First-principles data

## ZrNbBSi [R3m]
PET-OMat-S (machine-learned potential) results
average volume per atom: 15.7 Å^3/atom

## Au2BiScO4 [P-3m1, trigonal], +1.5% equibiaxial strain in (0001)
LAK results
theoretical bandgap energy: 1.59 eV

## Fe2PtNi [P2/m, monoclinic]
PBE results
theoretical bandgap energy: 0.00 eV

## cubic perovskite PbHfO3, starting symmetry: Pmmm
rSCAN results
remark: doubtful: it includes the strain energy of another functional's geometry
heat of formation: -2.86 eV per atom

## InGaS2 [P63mc]
PET-OMAD-S+D3(BJ) (machine-learned potential) results
lowest q = 0 optical phonon frequency ν_opt (minus sign if imaginary): 25.10 1/cm

## Ni
RPBE results
density of states N(E) averaged over approximately E_F ± 0.2 eV: 1.748 states/eV per atom
average Fermi velocity: 2.766 10⁵ m/s
spin polarization near E_F: -79.96 %
maximum spin magnetic moment on a single atom: 0.662 μB
observed: ordered moment = 0.6 μB (for Ni, reduced to saturation at 0 K)

## rutile HfO2
SevenNet-0 (machine-learned potential) results
elastic tensor component C44: 90.96 GPa

## rock salt RbH
r2SCAN results
bulk elastic modulus: 12 GPa
observed: bulk modulus = 10 GPa (powder, high-pressure X-ray diffraction)

## PtS2 [P-3m1, trigonal]
PBE+D3(BJ) results
average volume per atom: 17.3 Å^3/atom
observed: volume = 18.26 Å³/atom (diffraction)

## ordered Mg0.25Zn0.75O [P-43m, cubic]
HSE06@PBE results
theoretical bandgap energy: 2.98 eV
observed: Mg0.25Zn0.75O (alloy, P63mc): band gap = 3.83 eV (film, optical absorption)

## MgPb [C2/m, monoclinic]
PBEsol results
crystal density: 7.563 g/cm³
average nearest-neighbor distance: 3.122 Å
unit-cell edge length a: 11.32 Å
length of lattice vector b: 3.438 Å
unit cell dimension c: 5.398 Å
conventional unit-cell parameter β: 104.5 °

## LiFeO2 [C2/m, monoclinic]
r2SCAN results
maximum spin magnetic moment on a single atom: 3.965 μB
observed: LiFeO2 (tetragonal, I41/amd): ordered moment = 4.5 μB (for Fe, 77 K)

## Si2N2O [Cmc21, orthorhombic], -1% equibiaxial strain in (100)
MACE-MPA-0 (machine-learned potential) results
average volume per atom: 12.0 Å^3/atom
observed: unstrained Si2N2O (Cmc21): volume = 11.76 Å³/atom (diffraction)

## pyrochlore La2Ti2O7 [Fd-3m], +3% uniaxial strain along [110]
PBE results
ΔE vs. the undeformed cell: 7.453 meV per atom
σ (uniaxial, tension positive): 6.088 GPa

## Pb2SnI6 [P3m1], +1.5% biaxial strain in the (0001) plane
rev-vdW-DF2 results
remark: doubtful
hole effective mass m_h* harmonically averaged over directions: 1.092 m₀

## Hg3NF3 [Pm-3m, cubic]
PBEsol results
density of states N(E) averaged over approximately E_F ± 0.2 eV: 0.115 states/eV per atom

## Al2PAs [R3m], +3% uniaxial strain along [0001], other dimensions held
PBE results
ΔE vs. the undeformed cell: 8.922 meV per atom
σ (uniaxial, tension positive): 4.221 GPa

## AlGaN2 [P4/mmm], +1% uniaxial strain along [110]
HSE06@PBE results
theoretical direct band gap: 3.298 eV

## Cd2AsI [P3m1, trigonal], under +1.5% shear between [0001] and [1-100]
PBE+D3(BJ) results
ΔE vs. the undeformed cell: 0.046 meV per atom
shear stress τ: 0.029 GPa

## Pb2HfNbO6 [Pmm2, orthorhombic]
PBEsol results
crystal density: 9.464 g/cm³
average nearest-neighbor distance: 2.122 Å
unit-cell edge length a: 4.087 Å
length of lattice vector b: 8.193 Å
unit cell dimension c: 4.096 Å
mean bond length between the Nb site and its 5 nearest neighbours: 2.024 Å

## TiSi [Cmmm, orthorhombic], +1.5% equibiaxial strain in (010)
RPBE results
average volume per atom: 15.0 Å^3/atom

## VSnS2Se2 [P3m1, trigonal]
rev-vdW-DF2 results
average volume per atom: 21.8 Å^3/atom

## Ti4V3N7 [C2/m], +2% uniaxial strain along [100], other dimensions held
r2SCAN results
density of states N(E) averaged over approximately E_F ± 0.4 eV: 0.474 states/eV per atom
ΔE vs. the undeformed cell: 5.701 meV per atom
σ (uniaxial, tension positive): 9.979 GPa

## LiInO2 [P4/mmm]
LDA results
density of states N(E) averaged over approximately E_F ± 0.2 eV: 0.096 states/eV per atom